DFT results

r2SCAN+rVV10 gives monoclinic K5RbTe3 (C2/c) a V/N of 45.7 Å3/atom.
r2SCAN meta-GGA gives CePd3In2 (Pnma) a V/N of 19.8 Å3/atom. In the lab, it shows a volume of 19.53 Å³/atom (diffraction).
r2SCAN meta-GGA gives tetragonal NbZrN (P4/nmm) a V/N of 14.5 Å3/atom.
r2SCAN meta-GGA gives rhombohedral AlCuRu2Sc4 (R-3m) a V/N of 17.1 Å3/atom.